Computed values

ZrPb6Te8 (space group Fm-3m, No. 225) | HSE | calculated direct gap Eg^dir 1.63 eV
CsCuZnTiS4 (space group P2) | HSEsol | calculated direct gap Eg^dir 2.95 eV | calculated band-gap energy (incl. SOC) 2.94 eV | ρ_calc 3.27 g/cc | energy relative to competing phases 40 meV/atom
Ba12CoHf10NbO36 (space group R3m), no spin | r²SCAN+rVV10 | calculated direct gap Eg^dir 2.34 eV
AcTaO4 (space group I41/a) | HSE | calculated direct gap Eg^dir 6.58 eV
CuGeO3 (space group R-3, No. 148) | r²SCAN+U | calculated direct gap Eg^dir 2.63 eV [measured: band gap = 3.47 eV (dehydrated dioptase type, powder, 300 K, UV-VIS reflectance)]
MoBO3 (space group P-62c, No. 190) | HSE | calculated direct gap Eg^dir 3.78 eV
BiSnRb (space group C222_1, No. 20) | r²SCANh | calculated direct gap Eg^dir 1.60 eV | ρ_calc 5.77 g/cc | energy relative to competing phases 9 meV/atom
GaAg2Rb3SeS3 (space group P2_1/c, No. 14) | HSE | calculated direct gap Eg^dir 2.90 eV
GaZnON (space group Pmc2_1, No. 26) | r²SCAN | calculated direct gap Eg^dir 1.67 eV
Mo2VNaSe6 (space group P6_3/mcm, No. 193) | HSE | calculated direct gap Eg^dir 1.41 eV
TiCdN2 (space group Pna2_1, No. 33) | r²SCAN | calculated direct gap Eg^dir 2.83 eV
WCrYO6 (space group P312, No. 149) | HSE | calculated direct gap Eg^dir 3.93 eV | calculated band-gap energy (incl. SOC) 3.74 eV